| crystal | symmetry | system | lab value | functional | remark | result |
|---|---|---|---|---|---|---|
| ZnFe2Co | P4mm | - | - | r2SCAN | - | calculated band gap 0.00 eV |
| ZnIr2YLa | Pmmn | pressurized to 6 GPa | - | PBEsol | - | density of states within about 0.4 eV of the Fermi level 0.572 states/eV per atom |
| SnSc2BaO6 | P4/mmm | - | - | MS-PBEl | - | density of states within about 0.2 eV of the Fermi level 0.711 states/eV per atom |
| Zn2GeO4 | R-3 | - | volume = 13.41 Å³/atom (diffraction) | HSE06 | - | volume 13.4 Å³ per atom |
| ordered CaNiSi0.75Ge0.25 | R3 | (0001) biaxial strain, ε = +1.5% | - | HSE06 | - | density of states within about 0.4 eV of the Fermi level 0.253 states/eV per atom; energy relative to the unstrained cell 3.626 meV/atom; mean in-plane stress, positive in tension 1.950 GPa |
| Ni6FeGe | P4/mmm | - | - | v2-sregTM | - | net moment 0.72 μB per atom |
| Al3AgTi | P3m1 | pressurized to 20 GPa | - | WC | - | density of states within about 0.2 eV of the Fermi level 0.563 states/eV per atom |
| Zn2Co3B2 | Cmmm | - | - | HSE06 | doubtful: the cell isn't fully relaxed | density of states within about 0.2 eV of the Fermi level 0.161 states/eV per atom; spin polarisation near the Fermi level 22.70 %; largest spin moment on one atom 1.863 μB |
| Cr6ZrGe6 | P6/mmm | - | - | PBEsol | - | volume 13.6 Å³ per atom |
| Zn2Hg4SnCdTe8 | Cm | - | - | PET-OMat-S (machine-learned potential) | - | energy of formation -0.24 eV per atom |
| zeta′-SnAu5 | - | shear strain of +4.5% between the [0001] and [1-100] directions | unstrained SnAu5 (R32): band gap = 0 eV (a metal, no gap) | PBEsol | - | calculated band gap 0.00 eV |
| YBiO2Se | Cmcm | +2.4% biaxial strain in the (100) plane | - | PET-OMAD-S (machine-learned potential) | - | energy relative to the unstrained cell 9.409 meV/atom; mean in-plane stress, positive in tension 3.494 GPa |